Calculated properties

At the DFT-PBEsol level, LiBGeO₄ in I4̄ ((001) biaxial strain, ε = +2.4%) shows a lattice parameter along the a axis of 4.618 Å, a c-axis lattice parameter of 6.740 Å, a density of 3.567 g/cc, an average nearest-neighbour interatomic distance of 1.599 Å, a shortest O nearest-neighbour distance of 1.478 Å and a largest O–ligand distance in the first coordination shell of 1.478 Å. Experiment gives unstrained LiBGeO4 (I-4) a = 4.501, c = 6.898 Å. According to DFT-PBE, PtNi₃Ge₂Si₂ in Amm2 has a lattice parameter along the a axis of 3.359 Å, a length of lattice vector b of 6.525 Å, a c-axis lattice parameter of 9.762 Å, a density of 8.889 g/cc and an average nearest-neighbour interatomic distance of 2.418 Å. According to r²SCAN+D3(BJ), TaWS₂Se₂ in P6̄m2 has a lattice parameter along the a axis of 3.311 Å, a c-axis lattice parameter of 12.60 Å, a density of 8.143 g/cc, an average nearest-neighbour interatomic distance of 2.498 Å, a shortest W nearest-neighbour distance of 2.532 Å and a largest W–ligand distance in the first coordination shell of 2.532 Å. At the DFT-PBEsol level, ReMoO₆ in P4/mmm ((001) biaxial strain, ε = +2%) shows a lattice parameter along the a axis of 3.851 Å, a c-axis lattice parameter of 7.539 Å, a density of 5.615 g/cc, an average nearest-neighbour interatomic distance of 1.899 Å, a shortest Mo nearest-neighbour distance of 1.911 Å and a largest Mo–ligand distance in the first coordination shell of 1.926 Å. At the DFT-PBEsol level, ordered Mg₀.₂₅Zn₀.₇₅O in Cm (at a pressure of 7.5 GPa) shows a lattice parameter along the a axis of 11.60 Å, a length of lattice vector b of 3.209 Å, a c-axis lattice parameter of 5.521 Å, a density of 5.228 g/cc, an average nearest-neighbour interatomic distance of 1.937 Å and a shortest Zn nearest-neighbour distance of 1.937 Å. At the DFT-PBE level, YScInN₃ in P3m1 ((0001) biaxial strain, ε = +1.5%) shows a lattice parameter along the a axis of 3.406 Å, a c-axis lattice parameter of 7.979 Å, a density of 6.023 g/cc, an average nearest-neighbour interatomic distance of 2.348 Å, a shortest In nearest-neighbour distance of 2.370 Å and a largest In–ligand distance in the first coordination shell of 2.408 Å. According to DFT-r2SCAN, MgTiS₃ in P1 has a lattice parameter along the a axis of 3.533 Å, a length of lattice vector b of 6.122 Å, a c-axis lattice parameter of 9.426 Å, a density of 2.794 g/cc and an average nearest-neighbour interatomic distance of 2.371 Å. At the r²SCAN+rVV10 level, Si₇C₉ in Pmm2 (at a pressure of 0.5 GPa) shows a lattice parameter along the a axis of 6.126 Å, a length of lattice vector b of 6.409 Å, a c-axis lattice parameter of 5.334 Å, a density of 2.416 g/cc, an average nearest-neighbour interatomic distance of 1.684 Å and a shortest C nearest-neighbour distance of 1.506 Å. According to DFT-PBEsol, alpha-NiS in P6₃/mmc has a lattice parameter along the a axis of 3.406 Å, a c-axis lattice parameter of 5.075 Å, a density of 5.912 g/cc, an average nearest-neighbour interatomic distance of 2.340 Å, a shortest Ni nearest-neighbour distance of 2.340 Å and a largest Ni–ligand distance in the first coordination shell of 2.538 Å. When it is measured, a = 9.62 Å (β, hexagonal) and the density is 5.5 g/cm³ (NiAs type). At the DFT-r2SCAN level, Nb₂CSi in Pmmn (at a pressure of 4 GPa) shows a lattice parameter along the a axis of 3.105 Å, a length of lattice vector b of 4.774 Å, a c-axis lattice parameter of 7.528 Å, a density of 6.724 g/cc, an average nearest-neighbour interatomic distance of 2.237 Å and a shortest C nearest-neighbour distance of 2.112 Å. According to PBE+D3(BJ), VSnS₄ in P2/m (under uniaxial strain of -0.8% in the [001] direction) has a lattice parameter along the a axis of 5.437 Å, a length of lattice vector b of 3.447 Å, a c-axis lattice parameter of 6.218 Å, a density of 4.245 g/cc, an average nearest-neighbour interatomic distance of 2.405 Å and a shortest V nearest-neighbour distance of 2.362 Å. At the PBE+D3(BJ) level, TaMoSe4 in P-3m1 shows a lattice parameter along the a axis of 3.352 Å, a c-axis lattice parameter of 25.33 Å, a density of 7.987 g/cc and an average nearest-neighbour interatomic distance of 2.561 Å. At the rVV10 level, NbMoTe₄ in P6̄m2 (under uniaxial strain of -1.5% in the [112̄0] direction) shows a lattice parameter along the a axis of 3.686 Å, a c-axis lattice parameter of 13.93 Å, a density of 7.151 g/cc, an average nearest-neighbour interatomic distance of 2.797 Å, a shortest Nb nearest-neighbour distance of 2.823 Å and a largest Nb–ligand distance in the first coordination shell of 2.833 Å. At the DFT-PBE level, Zr2CN in R-3m (+0.5% biaxial strain in the (0001) plane) shows a lattice parameter along the a axis of 3.308 Å, a c-axis lattice parameter of 16.09 Å, a density of 6.809 g/cc, an average nearest-neighbour interatomic distance of 2.330 Å, a shortest Zr nearest-neighbour distance of 2.326 Å and a largest Zr–ligand distance in the first coordination shell of 2.342 Å. According to PBE+D3(BJ), Mo₃ReS₈ in P6̄m2 ((0001) biaxial strain, ε = -3%) has a lattice parameter along the a axis of 3.054 Å, a c-axis lattice parameter of 24.46 Å, a density of 6.141 g/cc, an average nearest-neighbour interatomic distance of 2.387 Å, a shortest Re nearest-neighbour distance of 2.404 Å and a largest Re–ligand distance in the first coordination shell of 2.404 Å. According to DFT (LDA), SrFe2ZrO6 in P4/mmm (at 6 GPa) has a lattice parameter along the a axis of 3.628 Å, a c-axis lattice parameter of 7.310 Å, a density of 6.672 g/cc, an average nearest-neighbour interatomic distance of 1.958 Å, a shortest O nearest-neighbour distance of 1.814 Å and a largest O–ligand distance in the first coordination shell of 1.841 Å. At the DFT-PBE level, VHfTaC₃ in P3m1 ((0001) biaxial strain, ε = +1%) shows a lattice parameter along the a axis of 3.183 Å, a c-axis lattice parameter of 30.27 Å, a density of 11.17 g/cc, an average nearest-neighbour interatomic distance of 2.204 Å, a shortest C nearest-neighbour distance of 2.160 Å and a largest C–ligand distance in the first coordination shell of 2.320 Å. At the DFT-PBE level, Ruddlesden-Popper Sr₂SnO₄ in I4/mmm shows a lattice parameter along the a axis of 4.119 Å, a c-axis lattice parameter of 12.66 Å, a density of 5.534 g/cc, an average nearest-neighbour interatomic distance of 2.163 Å, a shortest O nearest-neighbour distance of 2.060 Å and a largest O–ligand distance in the first coordination shell of 2.083 Å. When it is measured, a = 4.037, c = 12.53 Å (K2MgF4 type). According to DFT-PBEsol, Cu₂CdSnO₄ in C2/m ((100) biaxial strain, ε = -1.2%) has a lattice parameter along the a axis of 11.83 Å, a length of lattice vector b of 3.219 Å, a c-axis lattice parameter of 5.841 Å, a density of 6.400 g/cc, an average nearest-neighbour interatomic distance of 1.911 Å and a shortest Sn nearest-neighbour distance of 2.043 Å. At the PBE+D3(BJ) level, CuO in P6₃/mmc ((0001) biaxial strain, ε = +2%) shows a lattice parameter along the a axis of 3.269 Å, a c-axis lattice parameter of 16.47 Å, a density of 5.198 g/cc, an average nearest-neighbour interatomic distance of 1.889 Å, a shortest O nearest-neighbour distance of 1.887 Å and a largest O–ligand distance in the first coordination shell of 1.889 Å. Experiment gives unstrained CuO (tenorite, C2/c) a density of 6.5 g/cm³ (mineral specific gravity). At the DFT-PBE level, Ti₄WC₅ in R3̄m ((0001) biaxial strain, ε = +0.8%) shows a lattice parameter along the a axis of 3.090 Å, a c-axis lattice parameter of 37.54 Å, a density of 6.989 g/cc, an average nearest-neighbour interatomic distance of 2.172 Å, a shortest W nearest-neighbour distance of 2.180 Å and a largest W–ligand distance in the first coordination shell of 2.180 Å. According to DFT-PBE, La₂NiZnS₆ in R3̄ ((0001) biaxial strain, ε = +2%) has a lattice parameter along the a axis of 7.057 Å, a c-axis lattice parameter of 14.15 Å, a density of 4.852 g/cc, an average nearest-neighbour interatomic distance of 2.474 Å, a shortest Ni nearest-neighbour distance of 2.343 Å and a largest Ni–ligand distance in the first coordination shell of 2.343 Å. At the rev-vdW-DF2 level, InBr in Cmcm (under uniaxial strain of -1% in the [100] direction) shows a lattice parameter along the a axis of 4.464 Å, a length of lattice vector b of 12.35 Å, a c-axis lattice parameter of 4.659 Å, a density of 5.035 g/cc, an average nearest-neighbour interatomic distance of 3.037 Å and a shortest In nearest-neighbour distance of 3.037 Å. Experiment gives InBr (Cmcm) a = 4.46, b = 12.39, c = 4.73 Å (diffraction, on the paper's own axes). Experiment gives unstrained InBr (orthorhombic, Cmcm) a density of 4.96 g/cm³. At the DFT-PBE level, TaVO₅ in Pmn2₁ ((100) biaxial strain, ε = -3%) shows a lattice parameter along the a axis of 3.847 Å, a length of lattice vector b of 3.861 Å, a c-axis lattice parameter of 12.10 Å, a density of 5.761 g/cc, an average nearest-neighbour interatomic distance of 1.795 Å and a shortest Ta nearest-neighbour distance of 1.853 Å. At the DFT-r2SCAN level, K₃Cu₃As₂ in R3̄m shows a lattice parameter along the a axis of 5.744 Å, a c-axis lattice parameter of 20.54 Å, a density of 3.887 g/cc, an average nearest-neighbour interatomic distance of 2.752 Å, a shortest K nearest-neighbour distance of 3.322 Å and a largest K–ligand distance in the first coordination shell of 3.803 Å. At the DFT-r2SCAN level, Ag2Al3 in P-3m1 (-4.5% uniaxial strain along [0001]) shows a lattice parameter along the a axis of 4.396 Å, a c-axis lattice parameter of 5.131 Å, a density of 5.738 g/cc, an average nearest-neighbour interatomic distance of 2.520 Å, a shortest Al nearest-neighbour distance of 2.481 Å and a largest Al–ligand distance in the first coordination shell of 3.113 Å. At the DFT-PBEsol level, Mg₃Se₂Te in P3m1 ((0001) biaxial strain, ε = -0.75%) shows a lattice parameter along the a axis of 4.298 Å, a c-axis lattice parameter of 21.12 Å, a density of 3.522 g/cc, an average nearest-neighbour interatomic distance of 2.600 Å, a shortest Mg nearest-neighbour distance of 2.571 Å and a largest Mg–ligand distance in the first coordination shell of 2.789 Å. At the DFT-r2SCAN level, PbSi₅Ge₄C₂ in Cm ((001) biaxial strain, ε = +1%) shows a lattice parameter along the a axis of 16.59 Å, a length of lattice vector b of 3.771 Å, a c-axis lattice parameter of 7.458 Å, a density of 4.834 g/cc, an average nearest-neighbour interatomic distance of 2.148 Å and a shortest Pb nearest-neighbour distance of 2.392 Å. At the DFT-PBEsol level, InAlO₃ in R3m shows a lattice parameter along the a axis of 3.246 Å, a c-axis lattice parameter of 17.96 Å, a density of 5.768 g/cc, an average nearest-neighbour interatomic distance of 1.939 Å, a shortest Al nearest-neighbour distance of 1.874 Å and a largest Al–ligand distance in the first coordination shell of 1.895 Å. At the DFT-PBEsol level, Mo7RuN8 in P-3m1 shows a lattice parameter along the a axis of 2.831 Å, a c-axis lattice parameter of 22.52 Å, a density of 9.399 g/cc, an average nearest-neighbour interatomic distance of 2.136 Å, a shortest Ru nearest-neighbour distance of 2.204 Å and a largest Ru–ligand distance in the first coordination shell of 2.204 Å. At the DFT-r2SCAN level, CuPt-ordered Ga2AsSb in R3m (-1.5% uniaxial strain along [0001]) shows a lattice parameter along the a axis of 4.190 Å, a c-axis lattice parameter of 20.18 Å, a density of 5.458 g/cc, an average nearest-neighbour interatomic distance of 2.498 Å, a shortest As nearest-neighbour distance of 2.436 Å and a largest As–ligand distance in the first coordination shell of 2.528 Å. According to DFT-PBEsol, ordered Hf₀.₅Zr₀.₅ in P6̄m2 ((0001) biaxial strain, ε = +1.5%) has a lattice parameter along the a axis of 3.217 Å, a c-axis lattice parameter of 5.011 Å, a density of 9.975 g/cc, an average nearest-neighbour interatomic distance of 3.119 Å, a shortest Zr nearest-neighbour distance of 3.119 Å and a largest Zr–ligand distance in the first coordination shell of 3.217 Å.